Calculated properties

Within PBEsol, SbIn3Se6 (P21/m) is found to have a CBM effective mass of 0.23 m_e.

Within r²SCAN, Al4NAs3 (Amm2) (at 2 gigapascals) is found to have a density of states within about 0.2 eV of the Fermi energy of 0.078 states/eV per atom.

Within r²SCAN, Pd6Se (R-3m) (-1% uniaxial strain along [1-100]) is found to have an average lateral strain of 0.513 %.

Hf2TiO (Cc) (on the lattice of Hf2ZrO) was studied in r²SCAN, where its bulk modulus B equals 110 GPa.

Within SevenNet-l3i5 (machine-learned potential), Ag3TlZrS4 (P-43m) (+1% biaxial strain in the (001) plane) is found to have a cell volume per atom of 28.8 Å^3/atom.

Within MACE-MPA-0 (machine-learned potential), Pb7S5SeTe (R3m) is found to have a ΔEf of -0.52 eV atom⁻¹.

ZrAl3-type Pd3In (I4/mmm) was studied in r²SCAN, where its cell volume per atom equals 16.1 Å^3/atom.

Within PBEsol, ordered MnS0.5Te0.5 (Pmc21) (remark: doubtful) is found to have a ΔEf of -0.05 eV atom⁻¹.

Within r²SCAN, Na3WO4 (I-42m) (remark: doubtful: a missing or small moment may come from starting with too little spin, or none) is found to have a density of states within about 0.2 eV of the Fermi energy of 0.497 states/eV per atom.

BiLiO2 (P4/nmm) was studied in HSE06+D3, where its computed Eg^dir equals 1.722 eV and its median ħω of optical transitions equals 5.794 eV.

Within r²SCAN, CuFeBr2I2 (P1) (+1% biaxial strain in the (010) plane) (remark: doubtful) is found to have a hole effective mass mh* harmonically averaged over directions of 1.924 m_e.

Zn4AuAgRh6 (I4/mmm) was studied in PBEsol, where its ΔEf equals -0.13 eV atom⁻¹.

Within HSE06, ordered LaAu2ZnAl0.5Ga0.5 (C222) (applied [100]–[010] shear of +3.6%) is found to have a computed Eg of 0.00 eV.

PdPb4 (Ccce) was studied in MS-PBEl (remark: doubtful), where its density of states within about 0.2 eV of the Fermi energy equals 0.374 states/eV per atom.

Within PBEsol+D3(BJ), CClN (I4mm) (at 1.5 gigapascals) is found to have a cell volume per atom of 19.0 Å^3/atom. In the lab, CClN (Pmmn) at ambient pressure shows a volume of 21.63 Å³/atom (diffraction).

SnAuZr (Pnma) was studied in r²SCAN, where its density of states within about 0.4 eV of the Fermi energy equals 0.417 states/eV per atom.

CoV3Hf2 (R-3m) was studied in MACE-MPA-0 (machine-learned potential), where its ΔEf equals -0.16 eV atom⁻¹.

FeAlSn (I4mm) (+2.25% biaxial strain in the (001) plane, other dimensions held) was studied in PBEsol, where its atomic orbital magnetic moment (most magnetic element) equals 0.044 μB and its average in-plane stress (tensile positive) equals 5.640 GPa.

Within r²SCAN, HfAu2K2Te4 (C222) (remark: doubtful) is found to have a CBM effective mass of 0.39 m_e.

Within PET-MAD-S 1.6 (machine-learned potential), KIn3As2Se2 (P-4m2) is found to have a ΔEf of -0.69 eV atom⁻¹.

TiAgCu3Te4 (I222) was studied in GLLB-SC, where its CBM effective mass equals 0.77 m_e.

Ag2GeSiTe4 (Fmm2) (+1% uniaxial strain along [001]) was studied in HSE06, where its computed Eg equals 0.61 eV.

Ag2ZnSiSe2Te2 (C2) was studied in r²SCAN, where its computed Eg^dir equals 0.703 eV.

Within PBEsol, BaPtSn (P213) is found to have a ΔEf of -0.85 eV atom⁻¹.